| Formula | System | Method | Remark | Highest Γ-point phonon frequency [cm⁻¹] | measured |
|---|---|---|---|---|---|
| zircon-type LuPO4 | uniaxial strain ε = -3% along [001] | GGA-PBEsol | without LO-TO splitting | 1063 | unstrained LuPO4 (I41/amd): highest zone-centre phonon = 1067 cm⁻¹ (295 K, micro-Raman) |